Computed values

| Compound | Symmetry | System | Functional | Remark | Result | measured |
|---|---|---|---|---|---|---|
| pyrite-type ZnSe2 | Pa-3 | - | DFT (PBE) | doubtful: it includes the strain energy of another functional's geometry | heat of formation -0.32 eV/atom | - |
| Ba$_{2}$SrTi$_{3}$O$_{9}$ | #65 | at 12 GPa | PBE+U | - | conduction-band effective mass 0.61 m_0 | - |
| WSTe | - | 2D form, biaxial strain ε$_{∥}$ = -1% | DFT (PBEsol) | - | computed VBM–CBM gap 1.32 eV | - |
| ordered GaP$_{0.25}$As$_{0.75}$ | #38 | - | DFT (PBE) | - | heat of formation -0.36 eV/atom | - |
| Cu2In3Sn | Amm2 | at 3 GPa | r2SCAN meta-GGA | - | a 4.373 angstrom; b-axis lattice constant 3.220 angstrom; c 16.98 angstrom; crystal density 8.198 g/cc; average distance from each atom to its closest neighbor 2.791 angstrom; distance from tin to the furthest atom in its first coordination sphere 3.235 angstrom | - |
| wurtzite BP | - | +1% biaxial strain in (0001), no Poisson relaxation | GFN1-xTB (tight binding) | - | softest optical mode frequency at q = 0 (negative if unstable) 191.8 cm-1 | - |
| L21 MnNi$_{2}$Ge | - | - | DFT (PBE) | - | net magnetization 0.98 Bohr magnetons per atom | - |
| AgAuCl$_{2}$ | #166 | - | PET-OMat-S (machine-learned potential) | doubtful: it relaxed to a cell whose proportions differ from the given one's by over 8% | heat of formation -0.24 eV/atom | - |
| ordered Si$_{0.5}$Sn$_{0.5}$ | #8 | +1.5% shear deformation between [100] and [010] | PET-OMAD-S (machine-learned potential) | - | strain energy per atom 0.556 meV per atom; shear stress σ$_{s}$ 0.424 GPa | - |
| BaSrBiCl | #123 | - | BLYP | - | computed VBM–CBM gap 0.00 eV | - |
| cubic CsSnBr$_{3}$ | #221 | - | optB86b-vdW | - | conduction-band effective mass 0.12 m_0 | - |
| Ti$_{2}$Nb$_{3}$N$_{5}$ | #166 | - | PET-OMAD-S (machine-learned potential) | - | heat of formation -1.50 eV/atom | - |
| ordered Sc$_{0.125}$Ga$_{0.125}$Al$_{0.75}$N | #12 | (100) biaxial strain, ε = -1.5% | DFT (PBEsol) | - | conduction-band effective mass 0.61 m_0 | - |
| B$_{3}$Al$_{2}$P$_{5}$ | #5 | - | DFT (PBE) | without LO-TO splitting | highest phonon wavenumber at q = 0 (without LO–TO splitting) 693 cm-1 | - |
| NbTa3Ge4 | Pmmm | on the lattice of NbTa3Si4 | DFT (PBE) | - | average distance from each atom to its closest neighbor 2.595 angstrom; avg. NN distance at the Ge site (4 neighbors) 2.596 angstrom | - |
| MgY4P4O | P-43m | - | DFT (PBEsol) | - | average volume per atom 20.9 Å^3/atom | - |
| Fe2AsCl | - | sheet | DFT (PBEsol) | - | N(E) within ~0.2 eV of E$_{F}$ 0.469 states/eV per atom; electron spin polarization in an energy window around E$_{F}$ 38.69 %; highest spin moment of any atom 2.318 Bohr magnetons | - |
| alpha-Ti | - | - | DFT (PBE) | - | N(E) within ~0.2 eV of E$_{F}$ 1.094 states/eV per atom; Fermi velocity averaged over the Fermi surface 2.709 10⁵ m/s | - |
| ordered K$_{0.5}$Na$_{0.5}$TaS$_{3}$ | #123 | - | r2SCAN meta-GGA | without LO-TO splitting | highest phonon wavenumber at q = 0 (without LO–TO splitting) 441 cm-1 | - |
| Fe$_{2}$PtNi | #47 | - | MACE-MPA-0 (machine-learned potential) | - | heat of formation -0.14 eV/atom | - |
| HfTi$_{2}$N$_{3}$ | #12 | (001) biaxial strain, ε = -3% | PET-OMat-S (machine-learned potential) | - | average volume per atom 10.0 Å^3/atom | - |
| Mn$_{2}$PtNi | #123 | - | DFT (PBE) | not the ground state | N(E) within ~0.2 eV of E$_{F}$ 0.697 states/eV per atom; Fermi velocity averaged over the Fermi surface 4.089 10⁵ m/s; electron spin polarization in an energy window around E$_{F}$ -13.24 %; highest spin moment of any atom 3.493 Bohr magnetons | - |
| NaCl-type CdSe | - | - | r2SCAN+rVV10 | - | average volume per atom 22.7 Å^3/atom | CdSe (P63mc): volume = 28.05 Å³/atom (diffraction) |
| ordered Ta$_{1.5}$Nb$_{0.5}$O$_{5}$ | #38 | (001) biaxial strain, ε = +0.8% | DFT (PBEsol) | - | a 7.198 angstrom; b-axis lattice constant 7.207 angstrom; c 9.428 angstrom; crystal density 5.404 g/cc; average distance from each atom to its closest neighbor 1.873 angstrom; minimum first-shell coordination distance d$_{min}$ of Ta 1.871 angstrom | - |